First-principles data

crystal & space group & case & functional & remark & result & experimental value \\
\hline
arsenopyrite-type iridium dinitride & - & under uniaxial strain of -1% in the [010] direction & HSE12s & - & calculated energy gap 1.01 eV & - \\
cubic barium titanium trisulfide & Pm-3m, No. 221 & - & TM & - & calculated energy gap 0.00 eV & BaTiS3 (hexagonal room-temperature phase, P63cm): band gap = 0.3 eV (300 K, scanning tunnelling spectroscopy) \\
rhombohedral Mn4C3O & R-3m, No. 166 & - & PBEsol & - & heat of formation -0.22 eV per atom & - \\
TiMnFePt & Pmmm & -1.2% uniaxial strain along [001] & PBEsol & - & a-axis length 3.458 Å; cell length b 3.894 Å; unit-cell edge length c 3.927 Å; crystallographic density Dx 11.11 g/cm^3; mean nearest-neighbor separation 2.604 Å; minimum first-shell distance around Fe 2.604 Å & - \\
rhombohedral Pb3Zn2Te5 & R-3m, No. 166 & - & HSE06 & - & calculated energy gap 0.00 eV & - \\
orthorhombic ordered Ga0.75Al0.25P0.5As0.5 & Fmm2, No. 42 & +1.5% equibiaxial strain in (100), other strain components zero & MS2 & - & calculated minimum direct band gap 1.589 eV & - \\
rhombohedral Hf2Ti2NbN5 & R-3m, No. 166 & - & TM & doubtful: it includes the strain energy of another functional's geometry & heat of formation -1.71 eV per atom & - \\
orthorhombic Ba4Ni & Fdd2, No. 43 & - & PET-OMat-S (machine-learned potential) & - & polycrystalline shear modulus in the Voigt-Reuss-Hill approximation 4.22 GPa; VRH Young's modulus 11.14 GPa; polycrystalline Poisson's ratio ν (Hill average) 0.320; polycrystalline longitudinal sound velocity 2.016 km/s; transverse elastic wave velocity in the polycrystal 1.037 km/s; elastic Debye temperature θD 92.93 K & - \\
monoclinic TiSeTe & P2_1/m, No. 11 & - & MS0 & - & electronic DOS in a window of about ±0.2 eV centered on the Fermi energy 0.287 states/eV per atom & - \\
monoclinic triiron tetraselenide & C2/m, No. 12 & - & PBEsol & - & heat of formation -0.31 eV per atom & formation enthalpy = -235 kJ/mol, or -0.3479 eV/atom (powder, 298.15 K, assessed thermochemical data) \\
body-centered cubic trisilver phosphate & - & under uniaxial strain of -0.8% in the [001] direction & WC & doubtful: the gap is so narrow that the bands may be crossed or inverted & calculated energy gap 0.11 eV & - \\
tetragonal La2Pt5Si2 & P4/mmm, No. 123 & - & HSE06 & - & calculated energy gap 0.00 eV & - \\
monoclinic K3LuH2F4 & C2/m, No. 12 & - & HSE06 & - & heat of formation -2.41 eV per atom & - \\
hexagonal Mg2Ga2O5 & P6_3/mmc, No. 194 & using the Mg2In2O5 cell parameters & PBEsol & doubtful & hole eff. mass (directional harmonic avg.) 4.096 m₀ & - \\
HT-TiPtGe & Pnma, No. 62 & under biaxial strain of -2.25% in the (001) plane & mTASK & doubtful: the average over energy may be far from the value at the Fermi level itself, and can even change the other way & electronic DOS in a window of about ±0.4 eV centered on the Fermi energy 0.306 states/eV per atom & - \\
monoclinic zinc antimonate & C2/m, No. 12 & at 20 GPa & HSE06 & - & calculated minimum direct band gap 3.198 eV; hole eff. mass (directional harmonic avg.) 1.133 m₀ & ZnSb2O6 (P42/mnm): optical gap = 3.38 eV (the weak onset of a forbidden direct transition, at an unstated temperature, from a Tauc plot, on a single crystal) \\
Co4Cu & I4/m & on the lattice of Ir4Cu & LDA & - & total magnetic moment per atom 1.39 μB/atom & - \\
orthorhombic KAgO2 & Pmmm, No. 47 & - & SCAN & - & conduction-band effective mass 0.76 m₀ & - \\
Rb2Al2BiAsH2 & Pm & -0.8% uniaxial strain along [010] & HSE06 & - & a-axis length 7.019 Å; cell length b 12.81 Å; unit-cell edge length c 7.404 Å; crystallographic density Dx 4.082 g/cm^3; mean nearest-neighbor separation 2.175 Å; minimum first-shell distance around Al 1.657 Å & - \\
YTi2Ge4 & Immm & - & PET-OMAD-S (machine-learned potential) & without LO-TO splitting & highest phonon wavenumber at q = 0 (without LO–TO splitting) 276 cm-1 & - \\
B-ditantalum pentoxide & - & under uniaxial strain of +0.75% in the [100] direction & PBEsol & - & atomic volume 12.0 Å³/atom & unstrained Ta2O5 (Pmmm): volume = 12.73 Å³/atom (diffraction) \\
Co3Ni3GeSi5 & Pmm2 & -1.5% biaxial strain in the (001) plane & PBEsol & - & atomic volume 11.1 Å³/atom & - \\
ZrSnSe2Te2 & P2/m & - & r2SCAN+rVV10 & - & bulk elastic modulus 28 GPa & - \\
rhombohedral Co2AuSn4 & R-3m, No. 166 & at 5 GPa & r²SCAN & - & electronic DOS in a window of about ±0.2 eV centered on the Fermi energy 0.451 states/eV per atom & - \\